First-principles data

CsKScBiTe4 (P2/m) by r²SCAN+D3(BJ) (remark: without LO-TO splitting) → highest-frequency Γ mode without LO–TO splitting 209 cm⁻¹
B2 TiCo (No. 221), +6.75% shear strain between [001] and [110] by PET-OMat-S (machine-learned potential) (remark: without LO-TO splitting) → highest-frequency Γ mode without LO–TO splitting 240 cm⁻¹
Ag2BiGaO4 (P-3m1) by PBEsol (remark: without LO-TO splitting) → highest-frequency Γ mode without LO–TO splitting 625 cm⁻¹
monoclinic LuSe2 (No. 12) by r²SCAN (remark: without LO-TO splitting) → highest-frequency Γ mode without LO–TO splitting 292 cm⁻¹
trigonal CaVZnF6 (No. 149), +3.6% biaxial strain in the (0001) plane by HSE06 (remark: without LO-TO splitting) → highest-frequency Γ mode without LO–TO splitting 427 cm⁻¹
rhombohedral ordered In0.2Ga0.6Al0.2As (No. 160) by PBEsol (remark: without LO-TO splitting) → highest-frequency Γ mode without LO–TO splitting 363 cm⁻¹
rhombohedral Pb2SnI6 (No. 166) by vdW-DF3-opt1 (remark: without LO-TO splitting) → highest-frequency Γ mode without LO–TO splitting 143 cm⁻¹
delafossite AgInO2 (R-3m), +1% uniaxial strain along [11-20] by PBEsol (remark: without LO-TO splitting) → highest-frequency Γ mode without LO–TO splitting 600 cm⁻¹; vs experimental value: unstrained AgInO2 (3-layer polytype, R-3m): highest zone-centre phonon 614 cm⁻¹ (powder, Raman)
open-framework Si (Si24) (Cmcm), -0.5% biaxial strain in the (010) plane by EDIP (force field) (remark: without LO-TO splitting) → highest-frequency Γ mode without LO–TO splitting 585 cm⁻¹; vs experimental value: unstrained Si (Fd-3m): highest zone-centre phonon 520 cm⁻¹ (Raman scattering)
hexagonal ZrRu3Si2 (No. 191) by PET-OMat-S (machine-learned potential) (remark: without LO-TO splitting) → highest-frequency Γ mode without LO–TO splitting 464 cm⁻¹
tetragonal ZrNi2Si2 (No. 139), -1.5% biaxial strain in the (110) plane by PET-OMat-S (machine-learned potential) (remark: without LO-TO splitting) → highest-frequency Γ mode without LO–TO splitting 513 cm⁻¹
trigonal ordered PbSi0.25Ge0.75 (No. 156) by PBEsol (remark: without LO-TO splitting) → highest-frequency Γ mode without LO–TO splitting 322 cm⁻¹
cubic TiNH (No. 216), on the lattice of ZrNH by SevenNet-0 (machine-learned potential) (remark: without LO-TO splitting) → highest-frequency Γ mode without LO–TO splitting 602 cm⁻¹
tetragonal LaAg2Al2 (No. 139), -1.5% biaxial strain in the (110) plane by HSE06 (remark: without LO-TO splitting) → highest-frequency Γ mode without LO–TO splitting 352 cm⁻¹
rhombohedral Ba4As2HBr (No. 166) by r²SCAN+D4 (remark: without LO-TO splitting) → highest-frequency Γ mode without LO–TO splitting 658 cm⁻¹
rhombohedral Nb2N (No. 166), at 8 GPa by r²SCAN (remark: without LO-TO splitting) → highest-frequency Γ mode without LO–TO splitting 570 cm⁻¹
cubic ErNbAl4 (No. 216) by MACE-MPA-0 (machine-learned potential) (remark: without LO-TO splitting) → highest-frequency Γ mode without LO–TO splitting 435 cm⁻¹
tetragonal Sr3Ga2O6 (No. 139) by PBEsol (remark: without LO-TO splitting) → highest-frequency Γ mode without LO–TO splitting 636 cm⁻¹
tetragonal Zr4CuAg (No. 123) by MACE-MPA-0 (machine-learned potential) (remark: without LO-TO splitting) → highest-frequency Γ mode without LO–TO splitting 187 cm⁻¹
rhombohedral Sb4Se3 (No. 166) by r²SCAN+D3(BJ) (remark: without LO-TO splitting) → highest-frequency Γ mode without LO–TO splitting 200 cm⁻¹
monoclinic CaAsN (No. 11) by HSE06 (remark: without LO-TO splitting) → highest-frequency Γ mode without LO–TO splitting 772 cm⁻¹
Ag2HgSnS4 (I-42m), +1% uniaxial strain along [001], other dimensions held by r²SCAN (remark: without LO-TO splitting) → highest-frequency Γ mode without LO–TO splitting 331 cm⁻¹
MoSi2-type Au2Al, +3% biaxial strain in the (110) plane, other dimensions held by EAM (force field) (remark: without LO-TO splitting) → highest-frequency Γ mode without LO–TO splitting 199 cm⁻¹
antiperovskite Ca3SnO (Pm-3m), +2.25% biaxial strain in the (110) plane, other dimensions held by PBEsol (remark: without LO-TO splitting) → highest-frequency Γ mode without LO–TO splitting 280 cm⁻¹